[r2SCAN meta-GGA] CsUO3Br (P2_1/m), +3% uniaxial deformation along [010], cell otherwise fixed: static dielectric constant ε_0 = 10.4
[r2SCAN meta-GGA] Ga6AlN2As5 (Cm), -1.2% uniaxial strain along [010]: elastic strain energy = 1.201 meV/atom, axial stress under uniaxial loading (tensile positive) = -1.712 GPa
[DFT-LDA] Na2CrO4 (R-3): V/N = 14.0 A^3/atom [experimental value: Na2CrO4 (Cmcm): volume = 13.84 Å³/atom (diffraction)]
[PET-OMat-S (machine-learned potential)] BaNbB4 (P6/mmm) (remark: without LO-TO splitting): ω_max(Γ) = 711 cm^-1
[DFT (PBEsol)] perovskite CsCdF3: m_e* = 0.40 m_0
[SOGGA] Mn3CoSn4 (P4/mmm): V/N = 16.3 A^3/atom
[PET-OMat-S (machine-learned potential)] Cr5Fe (Cmmm) (remark: without LO-TO splitting): ω_max(Γ) = 307 cm^-1
[SevenNet-l3i5 (machine-learned potential)] Ta3O8 (Pmma), +1.5% uniaxial deformation along [010], cell otherwise fixed: elastic strain energy = 5.033 meV/atom, axial stress under uniaxial loading (tensile positive) = 7.623 GPa
[rVV10] Zr2TaS6 (C2/m): formation energy per atom = -1.49 eV per atom
[SevenNet-0 (machine-learned potential)] SrPdO3 (P6_3/mmc) (remark: without LO-TO splitting): ω_max(Γ) = 618 cm^-1
[HSE06 hybrid DFT] PtS (P4_2/m), +2% biaxial strain parallel to (100): calculated direct band gap = 1.114 eV, elastic strain energy = 10.21 meV/atom, direction-averaged in-plane stress σ_ip (positive for tension) = 4.607 GPa [experimental value: unstrained PtS (P42/mmc): optical gap = 0.8 eV (300 K, direct)]
[DFT (PBEsol)] Sn4GeSiC2 (Pm), at 8 GPa: V/N = 19.8 A^3/atom
[DFT (PBEsol)] ordered AgInS1.5Te0.5 (C2) (remark: doubtful: the gap is so narrow that the bands may be inverted): m_e* = 0.05 m_0
[DFT (PBEsol)] HfTiAsB (P6_3mc): density of states within about 0.2 eV of the Fermi energy = 0.336 states/eV per atom, modulus of rigidity (Hill average) = 89.89 GPa, polycrystalline Young's modulus (Hill) = 225.9 GPa, elastic stiffness coefficient c11 = 226.4 GPa, elastic stiffness coefficient c12 = 95.31 GPa, elastic stiffness coefficient c13 = 121.2 GPa
[v2-sregTM] BaIrSiO6 (P312) (remark: doubtful: the run may have ended in a false, metastable or unconverged electronic or spin state): density of states within about 0.2 eV of the Fermi energy = 0.351 states/eV per atom, spin polarization near the Fermi level = 41.95 %, maximum site-projected spin moment = 1.350 μ_B
[DFT (PBEsol)] UCd2O5 (C2/c), +1% biaxial strain parallel to (001): V/N = 14.5 A^3/atom